Calculated properties

Task: estimate the PBEsol result for hexagonal BaVSe₃ (space group P6₃/mmc) (spins ferromagnetic).
Answer: mean atomic volume 23.9 A^3/atom
In the lab, BaVSe3 (P63/mmc) shows a volume of 24.87 Å³/atom (diffraction).

Task: estimate the PET-OMAD-S+D3(BJ) (machine-learned potential) result for monoclinic ordered MoS₁.₇₅Se₀.₂₅ (space group Cm).
Answer: mean atomic volume 16.6 A^3/atom